Simulation summary

DFT (PBEsol) predicts that stumpflite (PtSb) (remark: doubtful: it includes the strain energy of another functional's geometry) has a formation enthalpy of -0.39 eV atom⁻¹. Experimentally, PtSb (P63/mmc) has a formation enthalpy of -105 kJ/mol, or -0.545 eV/atom (298.15 K, direct synthesis calorimetry). SevenNet-0 (machine-learned potential) gives InGa3O6 in Pc, No. 7 a cell volume per atom of 10.5 Å3/atom. PET-OMat-S (machine-learned potential) predicts that Sr2SbVO6 in Fm-3m has a B_0 of 151 GPa. DFT (PBE) predicts that the (001) facet of ZrTiO4 (zirconium titanate) in P21, No. 4 (10.3 Å film) has an EA of 1.65 eV. MACE-MPA-0 (machine-learned potential) predicts that TiVCo2Si2 in Pmn21, No. 31 has a B_0 of 192 GPa. DFT (PBEsol) predicts that a neutral Zn vacancy (site 1 of 3) in CdZn3O4 in P3m1 (32-atom cell, from the pure elements) has an E_form of 5.48 eV. RPBE gives the (11-20) facet of MgGeN2 (magnesium germanium nitride) in P3m1, No. 156 (8.0 Å film) an EA of 3.69 eV. DFT (PBE) gives Ga2AlN2As in P3m1, No. 156 a DOS within ~0.4 eV of E_F of 0.146 states/eV per atom. DFT (PBE) predicts that a neutral N vacancy (next to 3 In and 3 Sc) in ScInN2 in R-3m, No. 166 (32-atom cell, from the pure elements) has an E_form of 2.10 eV. HSE06@PBE gives the (11-20) surface of Zn2SSe in P3m1 (5.8 Å film) an EA of 3.17 eV. DFT (PBEsol) predicts that PdIr3Co12 in P-6m2 has a DOS within ~0.4 eV of E_F of 1.090 states/eV per atom, a spin polarization near the Fermi level of -24.61 %, a highest spin moment of any atom of 1.725 μ_B and an alloy formation enthalpy from the P-6m2 parent compounds IrCo3 and PdCo3 of 12.24 meV atom⁻¹. revPBE+D3(BJ) gives the (010) surface of CaMgSi in Pnma (4.4 Å film) a calculated E_g of 0.00 eV. In the lab, bulk CaMgSi (Pnma) shows a band gap of 0.26 eV (photoemission).